Computed values

GaTe, 2D slab, biaxial strain ε$_{∥}$ = +2.4% | revTPSS | calculated lowest direct bandgap: 1.607 eV
MoWTa$_{2}$C$_{4}$ (space group #38), (010) biaxial strain, ε = -1.5% | r2SCAN | longest C–X distance (X = first-shell neighbor): 2.268 Å | strain perpendicular to the (010) plane: 0.566 %
ordered Mg$_{0.5}$Zn$_{0.5}$O (space group #115), (110) biaxial strain, ε = -2.4% | PBE+D3(BJ) | CBM effective mass: 0.27 m_0
KAuC2N2 (space group R-3) | SevenNet-0 (machine-learned potential) | formation energy: -0.18 eV atom⁻¹
AgCo (space group #65), cell parameters taken from CoCu | PBEsol | net spin moment: 0.72 μB per atom
WTiTaC$_{3}$ (space group #44) | MACE-MPA-0 (machine-learned potential) | bulk modulus K: 338 GPa
wurtzite AlN (space group #186), cell parameters taken from GaN | PBEsol+D3 | calculated lowest direct bandgap: 3.535 eV [observed: unstrained AlN (P63mc): band gap 6.1 eV]
KAs (space group #19), at 3 GPa | PET-OMAD-S (machine-learned potential) | atomic volume: 27.0 Å³/atom [observed: KAs (P212121) at ambient pressure: volume 31.13 Å³/atom (293 K, diffraction)]
SnF$_{2}$ (space group #136) | LDA | atomic volume: 17.8 Å³/atom [observed: SnF2 (P212121): volume 18.11 Å³/atom (diffraction)]
Ti2Ni2GeSi (space group P21/m), +1% biaxial strain in the (010) plane, other dimensions held | r2SCAN (remark: doubtful: the average over energy may be far from the value at the Fermi level itself, and can even change the other way) | mean density of states in a window of roughly ±0.4 eV centred on E$_{F}$: 0.499 states/eV per atom
ScSb (space group #225), cell parameters taken from ScAs | PBEsol | mean density of states in a window of roughly ±0.2 eV centred on E$_{F}$: 0.179 states/eV per atom | average band velocity magnitude at E$_{F}$: 7.899 10⁵ m/s
zinc-blende GaSb (space group #216) | B3PW91 | calculated lowest direct bandgap: 0.715 eV [observed: band gap 0.67 eV (298 K)]
HfTi$_{2}$CN$_{2}$ (space group #156), (0001) biaxial strain, ε = +1% | WC | mean density of states in a window of roughly ±0.2 eV centred on E$_{F}$: 0.371 states/eV per atom
ordered Al$_{0.8}$Ga$_{0.2}$N (space group #160) | PBEsol | atomic volume: 10.7 Å³/atom
In$_{3}$Te$_{2}$S (space group #164), (0001) biaxial strain, ε = +1.5% | r2SCAN | strain perpendicular to the (0001) plane: -1.817 %
NbTaSb$_{2}$O$_{10}$ (space group #6) | PBEsol | directional harmonic mean hole mass ⟨1/m$_{h}$*⟩⁻¹: 2.386 m_0
Sr2TiRuO6 (space group P4/mmm), at 4.5 GPa | AM05 | net spin moment: 0.03 μB per atom
CdRbF$_{3}$ (space group #221), -2.25% biaxial strain in (110), no Poisson relaxation | HSE06@PBE | calculated bandgap: 5.10 eV
Li4Fe4As3Bi (space group P4mm) | PBE (remark: doubtful: it includes the strain energy of another functional's geometry) | formation energy: -0.30 eV atom⁻¹
NiWMo2 (space group Cmm2), +1.6% uniaxial strain along [100] | PBEsol | mean density of states in a window of roughly ±0.2 eV centred on E$_{F}$: 0.794 states/eV per atom | average band velocity magnitude at E$_{F}$: 4.598 10⁵ m/s | E$_{strain}$: 2.008 meV atom⁻¹ | uniaxial stress (tension positive): 2.959 GPa
In$_{2}$Y$_{3}$N$_{5}$ (space group #166) | PBE | C$_{13}$: 80.51 GPa | C$_{33}$: 291.5 GPa | C$_{44}$: 66.62 GPa | Poisson's ratio (Voigt–Reuss–Hill average): 0.278 | longitudinal acoustic velocity (polycrystalline average): 6.300 km s⁻¹ | polycrystalline shear wave velocity: 3.491 km s⁻¹
In$_{2}$Au (space group #160), -1.5% [0001] uniaxial strain | PBE | lattice parameter a: 3.746 Å | unit-cell parameter c: 18.72 Å | crystallographic density D$_{x}$: 9.343 g/cm³ | ⟨d$_{NN}$⟩: 2.876 Å | shortest bond length from In to its first coordination sphere: 2.875 Å | longest In–X distance (X = first-shell neighbor): 2.878 Å [observed: unstrained In2Au (Fm-3m): density 10.3 g/cm³]
Pd$_{4}$Se (space group #114), +1% [001] uniaxial strain | r2SCAN | mean density of states in a window of roughly ±0.2 eV centred on E$_{F}$: 0.462 states/eV per atom | E$_{strain}$: 0.387 meV atom⁻¹ | uniaxial stress (tension positive): 0.728 GPa
InGa3As4 (space group Amm2) | PBEsol (remark: without LO-TO splitting) | highest-frequency Γ mode without LO–TO splitting: 253 cm-1
1T-TaSe$_{2}$ (space group #164) | rev-vdW-DF2 (remark: without LO-TO splitting) | highest-frequency Γ mode without LO–TO splitting: 262 cm-1
Al$_{4}$In$_{3}$P$_{3}$As$_{4}$ (space group #160), at 1.5 GPa | PBE+D3(BJ) | atomic volume: 23.7 Å³/atom
TaTi (space group #156) | PBEsol | N(E$_{F}$): 1.487 states/eV per atom
Bi2YScO6 (space group P3m1) | PBE | CBM effective mass: 0.46 m_0
InScY$_{2}$N$_{4}$ (space group #12), (100) biaxial strain, ε = -1% | r²SCAN+rVV10 | calculated lowest direct bandgap: 1.780 eV
GaInLu$_{2}$O$_{6}$ (space group #187) | PBE (remark: doubtful: it includes the strain energy of another functional's geometry) | formation energy: -2.53 eV atom⁻¹
La2YLuO6 (space group P3m1) | PBE | static dielectric constant ε$_{0}$: 24.1
In2GaAlS6 (space group P-6m2), at 1 GPa | PET-OMAD-S (machine-learned potential) (remark: without LO-TO splitting) | highest-frequency Γ mode without LO–TO splitting: 453 cm-1